With PET-OMat-S (machine-learned potential), we obtain for Cu1 O1 Pt1 Se1 (R3m, no. 160) a mean atomic volume of 14.7 Å3/atom.

With DFT-PBE, we obtain for Mg1 O2 Zn1 (Cm, no. 8) (+1.2% uniaxial strain along [010]) a computed Eg^dir of 1.808 eV. As measured, Mg1 O2 Zn1 (alloy, P63mc) has a band gap of 4.5 eV (film).